DFT results

| crystal | symmetry | system | lab value | functional | remark | result |
|---|---|---|---|---|---|---|
| monoclinic ScInO3 | Cm | - | - | r2SCAN | - | lowest zone-center optical phonon frequency (negative if imaginary) 67.60 1/cm; average electronic part of the relative permittivity 4.285; orientationally averaged refractive index in the long-wavelength limit 2.070 |
| rhombohedral Na3CuI4 | R-3m | at 1 GPa | - | PBEsol | - | computed E_g^dir 1.783 eV |
| orthorhombic In4AlP5 | Imm2 | at 6 GPa | - | GLLB-SC | - | hole effective mass (harmonic mean over directions) 0.264 m_0 |
| trigonal Pt2Si3C3Sn2 | P3m1 | (11-20) biaxial strain, ε = -1.2% | - | r2SCAN | - | DOS within ~0.2 eV of E_F 0.235 states/eV per atom |
| trigonal aluminum antimonate | P3121 | - | - | HSE06@PBE | - | computed E_g^dir 4.503 eV |
| HgBa2FeO4 | P4/mmm | - | - | RPBE+U | - | DOS within ~0.2 eV of E_F 0.125 states/eV per atom; spin polarization near the Fermi level 54.16 %; largest atomic spin magnetic moment 3.711 μB |
| ceria (CeO2) | - | - | highest zone-centre phonon 464 cm⁻¹ (cubic fluorite, ceramic, 300 K, Raman scattering) | PBEsol | without LO-TO splitting | top zone-centre optical mode 434 1/cm |
| trigonal Li2MnO2 | P-3m1 | +1.5% strain along [0001], no Poisson relaxation | - | PBE+U | - | largest atomic spin magnetic moment 4.540 μB |
| hexagonal TiCrSb | P-62m | - | - | PET-OMat-S (machine-learned potential) | - | formation energy from the elements -0.1 eV/atom |
| TiSe2 | P42/nmc | at 4 GPa | TiSe2 (hexagonal, P-3m1) at ambient pressure: density 5.26 g/cm³ | PBEsol | - | lattice parameter along the a axis 4.351 Å; c 6.267 Å; crystal density 5.762 g cm⁻³; average distance from each atom to its closest neighbor 2.524 Å; Se-site bond length averaged over the 2 nearest neighbours 2.524 Å |
| hexagonal LaH2Cl | P6/mmm | - | - | PBEsol | - | lowest zone-center optical phonon frequency (negative if imaginary) -68.57 1/cm |
| CuPt-ordered InGaSb2 | - | (0001) biaxial strain, ε = -2.4% | - | PBE | - | ε_⊥ (normal to the (0001) plane) 1.266 % |
| monoclinic Hf2Ge3O10 | C2/m | - | - | PBEsol | - | volume 11 Å3/atom |
| hexagonal NbMoNi6 | P-6m2 | - | - | MACE-MPA-0 (machine-learned potential) | - | arithmetic mean of the Voigt and Reuss shear moduli 89.52 GPa; E_VRH 236.1 GPa; elastic stiffness coefficient c11 347.0 GPa; elastic stiffness coefficient c12 159.8 GPa; elastic stiffness coefficient c13 147.0 GPa; elastic stiffness coefficient c33 350.8 GPa |
| cubic AgBaF3 | Pm-3m | - | - | GW (G0W0@PBE) | - | computed band gap E_g 2.2 eV |
| tetragonal CaAg2V2O7 | I4/mmm | - | - | PBE+U | - | volume 13 Å3/atom |